First-principles data

formula & symmetry & case & observed & theory & remark & result \\
\hline
Cs2AgYCl6 & Fm-3m & +1% biaxial strain in the (001) plane & - & LDA & - & calculated band gap 3.44 eV \\
Al5NP4 & Imm2 & -1.6% uniaxial strain along [010] & - & PBE+D3 & - & hole mass (harmonic mean over directions) 0.426 m_e; energy relative to the unstrained cell 2.193 meV/atom; uniaxial stress, positive in tension -2.432 GPa \\
HgMnS2 & #160 & - & - & LDA & not the ground state & magnetic moment 1.24 μB per atom \\
Ti3NbSi2Ge2 & #47 & - & - & MACE-MPA-0 (machine-learned potential) & - & volume 15.8 Å³ per atom \\
SrVO2Se & #123 & on the lattice of SrNbO2Se & - & PW91 & - & calculated band gap 0.00 eV \\
PtSn4 & #68 & +1% biaxial strain in the (001) plane & PtSn4 (Ccce): a = 6.404, b = 11.309, c = 6.365 Å (single crystal, 100 K, single-crystal X-ray diffraction, on the paper's own axes) & PBEsol & - & lattice constant a 6.489 Å; lattice constant b 11.48 Å; lattice constant c 6.372 Å; density 9.376 g/cm³; mean distance to the nearest neighbour 2.791 Å; shortest distance from Sn to its first shell of neighbours 2.791 Å \\
CdPbH3F3 & #47 & - & - & SevenNet-l3i5 (machine-learned potential) & without LO-TO splitting & highest zone-center phonon 1109 cm⁻¹ \\
RbO3Br & #160 & on the lattice of CsO3Br & - & PBEsol & - & mean distance to the nearest neighbour 1.970 Å; mean distance from the Rb site to its 12 nearest neighbours 3.317 Å \\
AgLi7O4 & R-3m & - & - & PBEsol & - & density 2.437 g/cm³; mean distance to the nearest neighbour 1.816 Å; lattice constant a 5.969 Å; lattice constant c 14.60 Å; mean distance from the Li site to its 2 nearest neighbours 1.803 Å \\
NiW & #25 & -1.5% biaxial strain in the (001) plane, other dimensions held & - & PBEsol & - & mean distance to the nearest neighbour 2.524 Å; shortest distance from Ni to its first shell of neighbours 2.479 Å; longest distance from Ni to its first shell of neighbours 2.999 Å \\
NiPd & #164 & - & - & PBE & - & magnetic moment 0.47 μB per atom \\
vanadium(III) oxychloride & - & nanosheet & - & HSE06 & - & calculated band gap 2.47 eV \\
TaCuAl2 & #139 & +3.38% shear strain between [100] and [001] & - & TPSS & - & density of states within about 0.2 eV of the Fermi level 1.104 states/eV per atom; mean Fermi velocity 2.731 10⁵ m/s \\
ordered Cd0.5Zn0.5F2 & - & nanosheet, +3.6% uniaxial strain along a shortest lattice vector, other dimensions held & - & PET-OMat-S (machine-learned potential) & - & energy relative to the unstrained cell 5.313 meV/atom; uniaxial stress, positive in tension 1.414 N/m \\
MgZn2O3 & P3m1 & +1.5% biaxial strain in the (0001) plane & - & PBE & - & volume 12.6 Å³ per atom \\
M-type lutetium tantalate & #15 & - & LuTaO4 (phase not stated): density = 9.75 g/cm³ & PBE & - & density 9.501 g/cm³; mean distance to the nearest neighbour 1.971 Å; lattice constant a 6.979 Å; lattice constant b 10.97 Å; lattice constant c 5.070 Å; β of the conventional cell 130.9 ° \\
EuZn2Ge2 & #129 & +4.5% biaxial strain in the (110) plane, other dimensions held & - & PBEsol & - & mean distance to the nearest neighbour 2.705 Å; shortest distance from Eu to its first shell of neighbours 3.255 Å; longest distance from Eu to its first shell of neighbours 3.490 Å \\
ordered AlTe0.5Se0.5 & #160 & - & - & optB86b-vdW & - & hole mass (harmonic mean over directions) 0.348 m_e \\
ReO3-type molybdenum trioxide & #221 & - & - & PET-OMAD-S (machine-learned potential) & - & lowest optical phonon at the zone centre (negative if imaginary) -290.5 cm⁻¹ \\
hcp platinum & #194 & - & - & GFN1-xTB (tight binding) & doubtful: it relaxed to a cell whose proportions differ from the given one's by over 8% & lowest optical phonon at the zone centre (negative if imaginary) 13.68 cm⁻¹ \\
ZrMoS5 & #107 & at 2 GPa & - & PBEsol & - & density of states within about 0.2 eV of the Fermi level 0.499 states/eV per atom \\
germanium selenide & - & nanosheet, +3% biaxial strain in its plane & - & PBEsol+SOC & - & electron affinity 3.65 eV \\
ScV2N2Br & #187 & +1.5% uniaxial strain along [1-100] & - & PW91 & - & density of states within about 0.2 eV of the Fermi level 0.778 states/eV per atom; energy relative to the unstrained cell 1.974 meV/atom; uniaxial stress, positive in tension 3.489 GPa \\
D022 VNi3 & #139 & - & a = 3.54, c = 7.22 Å (D0_22) & PBEsol & - & lattice constant a 3.480 Å; lattice constant c 7.110 Å; density 8.758 g/cm³; mean distance to the nearest neighbour 2.461 Å; shortest distance from Ni to its first shell of neighbours 2.461 Å; longest distance from Ni to its first shell of neighbours 2.487 Å \\